We ran HSE06+D3(BJ) on 3R-MoS2 (space group R3m) (-2.4% biaxial strain in the (0001) plane, other dimensions held) and found that its calculated minimum direct band gap is 2.547 eV.

We ran r2SCAN meta-GGA on manganese(III) fluoride (space group Pm3̄m) and found that its average volume per atom is 14 A^3/atom. When MnF3 (C2/c) is measured, the volume is 12.55 Å³/atom (diffraction).

We ran HSE06 hybrid DFT on Ba3Ca (space group Fm-3m) and found that its average volume per atom is 61 A^3/atom.

When SiGeO4 (space group P21212) is calculated with HSE06 hybrid DFT, the calculated minimum direct band gap is 5.526 eV.

We ran revTPSS on YSc3S4 (space group Pm-3m) and found that its electronic density of states near the Fermi level (within about 0.4 eV) is 0.508 states/eV per atom and its excess enthalpy over a mechanical mixture of Fm3̄m ScS and Fm3̄m YS is 32.15 meV per atom.

When Al₂La₄O (space group I4/mmm) is calculated with DFT (PBEsol), the calculated energy gap is 0.0 eV.

When AgAs₂Ga₃Se₂ (space group P4̄m2) is calculated with PET-MAD-S 1.6+D3(BJ) (machine-learned potential), the Hill shear modulus is 27.00 GPa, the E_VRH is 70.49 GPa, the elastic constant C11 is 106.2 GPa, the elastic constant C12 is 24.59 GPa, the elastic constant C13 is 47.27 GPa and the elastic constant C33 is 93.62 GPa.

When CuInPt₂ (space group Fm3̄m) is calculated with r2SCAN meta-GGA, the electronic density of states near the Fermi level (within about 0.2 eV) is 0.420 states/eV per atom, the Fermi velocity averaged over the Fermi surface is 7.832 10⁵ m/s, the directionally averaged bare plasma frequency is 7.249 eV and the mean ρ_0 × λ over crystal directions is 8.404 10⁻¹⁶ Ω m².

When S₄SnY₂ (space group C2/m) is calculated with HSE06 hybrid DFT, the avg. 1NN shell distance (S site) is 2.812 Å.

We ran r2SCAN meta-GGA on Au₂InPd (space group I4̄m2) and found that its average volume per atom is 17 A^3/atom.

When CsCl-type RuV (ε_[111] = +3%, uniaxial) is calculated with HSE06 hybrid DFT, the average volume per atom is 13 A^3/atom. In experiments on unstrained RuV (Pm-3m), the volume is 13.37 Å³/atom (diffraction).

When AgZn₂Zr₃ (space group P4/mmm) (ε_biax = -0.8% in the (001) plane) is calculated with DFT (PBEsol) (remark: without LO-TO splitting), the top zone-centre optical mode is 189 cm^-1.

We ran r2SCAN meta-GGA on H₆KRhSr (space group F4̄3m) (ε_biax = +3% in the (110) plane) and found that its calculated minimum direct band gap is 3.332 eV.

We ran DFT (PBEsol) on Au₂BrCs₃ (space group Immm) and found that its CBM effective mass is 0.48 mₑ.

We ran PET-OMAD-S (machine-learned potential) on Sr3Ag2Mg2P4 (space group P-3m1) (+1% biaxial strain in the (10-10) plane) and found that its strain energy E_s is 1.553 meV per atom and its mean in-plane stress σ_∥ (positive = tensile) is 1.083 GPa.

We ran r2SCAN meta-GGA on GaNi₆Ta (space group P4/mmm) and found that its E_f is -0.3 eV/atom.